{"compound": "Al1 Ga1 P1 Sb1", "space_group": "Cm", "method": "HSE", "calculated band gap [eV]": 0.96}
{"compound": "H6 Li1 Rb2 Rh1(11-20) surface", "space_group": "P-3m1", "system": "thickness t = 5.9 Å", "method": "HISS", "calculated band gap [eV]": 4.18}
{"compound": "Tc2P3", "system": "(100) film, about 10 Å thick", "method": "GGA-PBEsol", "calculated band gap [eV]": 0.00}
{"compound": "As3 Cl3 S1 Se2", "space_group": "R3", "method": "DD-r2SCANH", "calculated band gap [eV]": 1.72}
{"compound": "SrAg2Al2", "space_group": "P4/nmm", "system": "(110) surface, 8.8 Å film", "method": "SG4", "calculated band gap [eV]": 0.00}
{"compound": "Cu2 Nb1 Zr3(110) surface", "space_group": "P4/mmm", "system": "thickness t = 9.3 Å", "method": "HSE", "calculated band gap [eV]": 0.00}
{"compound": "strontium telluride (SrTe)", "space_group": "P6_3/mmc", "system": "(10-10) facet, thickness t = 11.9 Å", "method": "sX-LDA", "calculated band gap [eV]": 2.19, "measured": "bulk SrTe (Fm-3m): smallest direct gap 3.6 eV (optical spectroscopy)"}
{"compound": "Fr1 Te2 V1(001) surface", "space_group": "C2/c", "system": "thickness t = 5.6 Å", "method": "HISS", "calculated band gap [eV]": 1.41}
{"compound": "Ag7 Pt3(110) surface", "space_group": "Pmm2", "system": "thickness t = 6.9 Å", "method": "HSE12s", "calculated band gap [eV]": 0.00}
{"compound": "Bi1 Sc2 Se1(10-10) surface", "space_group": "R-3m", "system": "thickness t = 6.9 Å", "method": "HSE", "calculated band gap [eV]": 0.00}
{"compound": "In1 N3 Sc2(001) surface", "space_group": "P4/nmm", "system": "thickness t = 13.6 Å", "method": "HSE", "calculated band gap [eV]": 1.05}
{"compound": "Hf1 N5 V1 Zr3(110) surface", "space_group": "I4mm", "system": "thickness t = 4.5 Å", "method": "HSE12s", "remark": "not the ground state", "calculated band gap [eV]": 0.00}
{"compound": "Au2 Si2 Sm1", "space_group": "I4/mmm", "method": "HSE", "calculated band gap [eV]": 0.00}
{"compound": "SrHN", "space_group": "Cmcm", "system": "(001) surface, 10.8 Å film", "method": "HSE", "calculated band gap [eV]": 2.17}
{"compound": "Ag6Te2Se6BrCl", "space_group": "R3m", "method": "r²SCAN", "calculated band gap [eV]": 1.06}
{"compound": "Cu2 Ga1 Ni3", "space_group": "P-3m1", "method": "DFT-LDA", "calculated band gap [eV]": 0.00}
{"compound": "Be1 Mg1 Te3 Zn1(11-20) surface", "space_group": "P3m1", "system": "thickness t = 6.4 Å", "method": "MS0", "calculated band gap [eV]": 2.16}
{"compound": "Au6 Ba2 Ge3(10-10) surface", "space_group": "P-62m", "system": "thickness t = 13.6 Å", "method": "HSE", "calculated band gap [eV]": 0.00}
{"compound": "Ag2 B2 S1 Se3", "space_group": "P1", "method": "M08-HX", "calculated band gap [eV]": 4.77}
{"compound": "Co1 Pt1 W2(100) surface", "space_group": "I4/mmm", "system": "thickness t = 5.6 Å", "method": "BLYP", "calculated band gap [eV]": 0.00}
{"compound": "Pd5SnAs2", "space_group": "Immm", "method": "HSE", "calculated band gap [eV]": 0.00}
{"compound": "Cr1 Pd8(100) surface", "space_group": "I4/mmm", "system": "thickness t = 16.4 Å", "method": "HSE", "remark": "not the ground state", "calculated band gap [eV]": 0.00}
{"compound": "Co3 Fe2 Ge1", "space_group": "P-3m1", "method": "HISS", "calculated band gap [eV]": 0.00}
{"compound": "Ca2Cu2Sn", "space_group": "C2/c", "system": "(100) surface, 14.1 Å film", "method": "OFR2", "calculated band gap [eV]": 0.00}
{"compound": "Co3 Ru3 Ta1 Ti1", "space_group": "Pm", "method": "GGA-PBEsol", "calculated band gap [eV]": 0.00}
{"compound": "Cr2 Pd1 V1", "space_group": "Ama2", "method": "r²SCAN", "remark": "doubtful", "calculated band gap [eV]": 0.00}
{"compound": "Ba3 Cu2 O5", "space_group": "Immm", "method": "WC", "calculated band gap [eV]": 0.00}
{"compound": "In3GaAs4", "space_group": "Amm2", "method": "optPBE-vdW", "calculated band gap [eV]": 0.00, "measured": "In0.75Ga0.25As (alloy, F-43m): band gap 0.57 eV (12 K, band-to-band photoluminescence peak)"}
{"compound": "Ir3 Nb1", "space_group": "Pm-3m", "method": "HSE", "calculated band gap [eV]": 0.00}
{"compound": "Al5 Ba1 Ni1 Pt1(100) surface", "space_group": "Imm2", "system": "thickness t = 10.3 Å", "method": "GGA-PBEsol", "calculated band gap [eV]": 0.00}
{"compound": "Ba3LaO4", "space_group": "C2/m", "system": "(010) surface, 5.7 Å film", "method": "HSE", "calculated band gap [eV]": 0.00}
{"compound": "Ir2 Mo1(100) surface", "space_group": "Pnma", "system": "thickness t = 4.8 Å", "method": "HSEsol", "calculated band gap [eV]": 0.00}